Computed values

GGA-PBEsol gives 2H-CuAlO2 (P63/mmc) (+2.4% uniaxial strain along [11-20]) a mean atomic volume of 10.2 Å^3/atom. Measurements on unstrained CuAlO2 (P63/mmc) find a volume of 9.99 Å³/atom (diffraction).